According to DFT (r2SCAN), scandium nickel germanide (Sc<sub>2</sub>Ni<sub>2</sub>Ge) in Immm ((010) in-plane biaxial strain of +1%) has a DOS within ~0.2 eV of E<sub>F</sub> of 0.678 states/eV per atom, an energy relative to the unstrained structure of 2.157 meV/atom and a direction-averaged in-plane stress σ<sub>ip</sub> (positive for tension) of 2.195 GPa.

At the r2SCAN+rVV10 level, Ga<sub>4</sub>TeS<sub>3</sub> in P3m1 ((0001) in-plane biaxial strain of -2.25%) shows a volume of 23 Å³ per atom.

When unstrained S (Fddd) is measured, the volume is 25.76 Å³/atom (298 K, diffraction). According to DFT (LDA), sulfur (S) in C222<sub>1</sub> ((001) in-plane biaxial strain of +1.5%) has a volume of 22 Å³ per atom.

According to r2SCAN+SOC, the Ti-Pt-Pd compound Ti<sub>6</sub>PtPd in Pm-3 has a volume of 16 Å³ per atom.

According to r2SCAN+D3(BJ), CaSbO<sub>2</sub>Cl in P2<sub>1</sub>/m has a lowest zone-center optical phonon frequency (negative if imaginary) of 89.09 cm-1, an average high-frequency dielectric constant of 3.703 and an isotropically averaged refractive index n(λ → ∞) of 1.924.

At the GAM level, V3MoW in Cmcm shows a DOS within ~0.4 eV of E<sub>F</sub> of 1.125 states/eV per atom and an energy relative to the composition-weighted average of V<sub>3</sub>W<sub>2</sub> and V<sub>3</sub>Mo<sub>2</sub> in their I4/mmm forms of 5.030 meV/atom.

At the DFT-PBEsol level, AlB<sub>4</sub>P<sub>5</sub> in R3m shows a volume of 13 Å³ per atom.

According to SOGGA, CaMg<sub>3</sub>H<sub>4</sub>N<sub>4</sub> in P2 has an average high-frequency dielectric constant of 4.241 and an isotropically averaged refractive index n(λ → ∞) of 2.059.

According to LDA+SOC, zirconium palladium antimonide (Zr<sub>2</sub>PdSb<sub>3</sub>) in P-4m2 ((001) in-plane biaxial strain of +3%) has a calculated bandgap of 0.0 eV.

At the hybrid DFT (HSE06) level, magnesium mercury zinc telluride (MgHgZn<sub>3</sub>Te<sub>5</sub>) in R3m shows a volume of 31 Å³ per atom.

According to MACE-MPA-0 (machine-learned potential), hafnium platinum silicide (HfPtSi) in F-43m has an enthalpy of formation of -1.0 eV/atom.

According to PET-OMAD-S (machine-learned potential), copper titanium telluride (Cu<sub>4</sub>TiTe<sub>4</sub>) in I-42m has an enthalpy of formation of -0.2 eV/atom.